{"compound": "tetragonal AgGa3As2Se2", "space_group": "P-4m2", "method": "DFT (PBEsol)", "remark": "without LO-TO splitting", "ω_max(Γ) [1/cm]": 270}
{"compound": "orthorhombic Sr2Bi2O7 (strontium bismuth oxide)", "space_group": "Imma", "system": "biaxially strained by +0.5% in the (010) plane", "method": "DFT (PBEsol)", "lowest zone-center optical phonon frequency (negative if imaginary) [1/cm]": 43.72}
{"compound": "monoclinic InIBr2", "space_group": "Cm", "method": "B1WC", "computed energy gap [eV]": 3.08}
{"compound": "tetragonal Zr3TiCo4Si4 (zirconium titanium cobalt silicide)", "space_group": "I4mm", "method": "SevenNet-0 (machine-learned potential)", "bulk elastic modulus [GPa]": 156}
{"compound": "rhombohedral BeCd2ZnTe4 (beryllium cadmium zinc telluride)", "space_group": "R3m", "system": "under biaxial strain of +3% in the (0001) plane, other dimensions fixed", "method": "PET-OMAD-S (machine-learned potential)", "remark": "without LO-TO splitting", "ω_max(Γ) [1/cm]": 450}
{"compound": "trigonal RbLiZnF6 (rubidium lithium zinc fluoride)", "space_group": "P312", "method": "HISS", "volume [Å^3/atom]": 15.7}
{"compound": "Mo2AlC", "space_group": "R-3m", "system": "on the lattice of Ti2AlC", "method": "DFT (PBEsol)", "lowest zone-center optical phonon frequency (negative if imaginary) [1/cm]": 137.3}
{"compound": "Pb2Ge2SeSTe2", "space_group": "Pm", "method": "hybrid DFT (HSE06)", "remark": "doubtful: the cells may differ in a second way, such as a distortion that only some of them made, so their differences needn't come from the stated change; without LO-TO splitting", "ω_max(Γ) [1/cm]": 250}
{"compound": "hexagonal Ti3Ni3GeSi2", "space_group": "P-62m", "method": "optB86b-vdW", "volume [Å^3/atom]": 13.3}
{"compound": "monoclinic Sn4PbGeSi2", "space_group": "Cm", "system": "biaxially strained by -1.5% in the (001) plane", "method": "DFT (r2SCAN)", "DOS near EF (about ±0.2 eV) [states/eV per atom]": 0.075, "E_strained − E_unstrained [meV per atom]": 4.062, "half-trace of the in-plane stress tensor (compression negative) [GPa]": -1.463}
{"compound": "cubic MgHg3S4 (magnesium mercury sulfide)", "space_group": "P-43m", "method": "DFT (PBEsol)", "electron band mass [m_0]": 0.05}
{"compound": "orthorhombic B5P2As2Sb", "space_group": "Imm2", "method": "PET-OMAD-S (machine-learned potential)", "remark": "without LO-TO splitting", "ω_max(Γ) [1/cm]": 757}
{"compound": "YVO4", "space_group": "I41/amd", "system": "at 3 GPa", "method": "DD-r²SCANH", "computed energy gap [eV]": 5.35, "measured": "YVO4 (zircon, I41/amd) at ambient pressure: band gap 3.8 eV (single crystal, optical absorption and reflectance)"}
{"compound": "rhombohedral NaSr2AgCl6 (sodium strontium silver chloride)", "space_group": "R3", "method": "DFT (PBEsol)", "C33 [GPa]": 31.44, "C44 [GPa]": 8.90, "νH": 0.381, "longitudinal wave speed cL in a polycrystal [km s⁻¹]": 3.452, "transverse sound velocity vt of the polycrystalline aggregate [km s⁻¹]": 1.515, "Debye temperature from elastic constants [K]": 168.9}
{"compound": "orthorhombic InGaO3 (indium gallium oxide)", "space_group": "Cmc21", "system": "under uniaxial strain of +1.5% in the [100] direction, other dimensions fixed", "method": "HSE06+D3(BJ)", "lowest zone-center optical phonon frequency (negative if imaginary) [1/cm]": 74.46}
{"compound": "cubic Zr3TiO (zirconium titanium oxide)", "space_group": "Pm-3m", "method": "DFT (PBEsol)", "volume [Å^3/atom]": 17.4}
{"compound": "orthorhombic Ga3AlAs2Sb2", "space_group": "Pmm2", "method": "PET-OMat-S (machine-learned potential)", "arithmetic mean of the Voigt and Reuss shear moduli [GPa]": 32.88, "VRH-averaged elastic modulus E [GPa]": 81.58, "νH": 0.241, "Vickers hardness (empirical model) [GPa]": 4.964, "longitudinal wave speed cL in a polycrystal [km s⁻¹]": 4.447, "transverse sound velocity vt of the polycrystalline aggregate [km s⁻¹]": 2.599}
{"compound": "CaGa2Se4", "space_group": "Cccm", "method": "DFT (r2SCAN)", "ω_max(Γ) of the simulation cell [1/cm]": 294.6}
{"compound": "tetragonal Cr3MnSn2 intermetallic", "space_group": "P4mm", "method": "DFT (PBEsol)", "volume [Å^3/atom]": 13.8}
{"compound": "rhombohedral CaAuZn2 intermetallic", "space_group": "R3m", "method": "DFT (PBEsol)", "computed energy gap [eV]": 0.00}
{"compound": "SiSbH", "space_group": "R3m", "method": "r²SCAN+D3(BJ)", "volume [Å^3/atom]": 22.9}
{"compound": "tetragonal Mg2HfZr7Zn2 intermetallic", "space_group": "I4mm", "system": "uniaxial [001] strain of +3%", "method": "MACE-MPA-0 (machine-learned potential)", "remark": "without LO-TO splitting", "ω_max(Γ) [1/cm]": 229}
{"compound": "tetragonal Ti3NbMoSi3 (titanium niobium molybdenum silicide)", "space_group": "P4mm", "method": "SevenNet-l3i5 (machine-learned potential)", "bulk elastic modulus [GPa]": 143}
{"compound": "monoclinic MgCd2Cl6 (magnesium cadmium chloride)", "space_group": "C2/m", "method": "rVV10", "E_f [eV per atom]": -1.55}